We ran DFT-PBE on half-Heusler YNiSb and found that its density is 6.945 g/cm³, its mean distance to the nearest neighbour is 2.755 Å, its lattice constant a is 6.363 Å and its mean distance from the Y site to its 4 nearest neighbours is 2.755 Å. In experiments on it, a = 6.312 Å (diffraction).
We ran vdW-DF on Sr$_{2}$ZrPbO$_{6}$ (space group Amm2) and found that its hole mass (harmonic mean over directions) is 1.874 m_e.
We ran PBE0@PBE on zinc-blende ZnSe (space group F-43m) (at 3 GPa) and found that its computed smallest direct gap is 3.076 eV. Experiment gives ZnSe (F-43m) at ambient pressure a band gap of 2.7 eV (bulk).
When NbTaV$_{2}$Si$_{4}$ (space group Pmmm) is calculated with DFT-PBEsol, the formation energy is -0.35 eV/atom.
When GeO$_{2}$ (space group C2/c) ((001) biaxial strain, ε = +0.5%) is calculated with DFT-PBEsol (remark: doubtful), the hole mass (harmonic mean over directions) is 5.359 m_e.
We ran DFT-r2SCAN on BaAl$_{2}$SnO$_{6}$ (space group I-42m) and found that its electron effective mass is 0.32 m_e.
When Sc$_{2}$BiAlO$_{6}$ (space group Cm) is calculated with DFT-PBEsol, the hole mass (harmonic mean over directions) is 1.206 m_e.
We ran DFT-PBE on Mn$_{2}$PtNi (space group P4/mmm) (remark: not the ground state) and found that its magnetic moment is 2.03 μB/atom.
When Pb2SiC (space group Cm) is calculated with PET-OMAD-S (machine-learned potential), the lowest optical phonon at the zone centre (negative if imaginary) is 20.58 cm⁻¹.
We ran PBE+D3(BJ) on trigonal Te (space group P3$_{2}$21) and found that its lattice constant a is 4.314 Å, its lattice constant c is 5.968 Å, its density is 6.609 g/cm³ and its mean distance to the nearest neighbour is 2.916 Å. Experiment gives Te (P3221) a = 4.45, c = 5.9 Å (hexagonal) and a density of 6.25 g/cm³ (hexagonal chains, 298 K).
We ran PBE+D3(BJ) on WSTe (space group P-3m1) ((0001) biaxial strain, ε = -1.5%) (remark: without LO-TO splitting) and found that its highest zone-center phonon is 407 cm-1.
We ran PBE+D3(BJ) on WMo₂ReS₈ (space group P3m1, #156) (+1% (0001) biaxial strain) and found that its volume is 17.4 Å³/atom.
When SiGe (space group Pmma) (-0.5% biaxial strain in the (001) plane) is calculated with Tersoff (force field), the energy relative to the unstrained cell is 0.505 meV/atom and the mean in-plane stress, positive in tension is -0.764 GPa.
We ran HSE06@PBE on a sheet of Hf2ZrS3Se3 (+2% uniaxial strain along a shortest lattice vector) and found that its computed band gap is 1.66 eV.
We ran DFT-r2SCAN on Ta$_{3}$NbN$_{4}$O$_{4}$ (space group Cm) ((001) biaxial strain, ε = +3%) and found that its electron effective mass is 1.17 m_e.
We ran DFT-PBE on HfZr$_{4}$TiN$_{6}$ (space group Cm) and found that its shortest distance from Zr to its first shell of neighbours is 2.256 Å and its longest distance from Zr to its first shell of neighbours is 2.335 Å.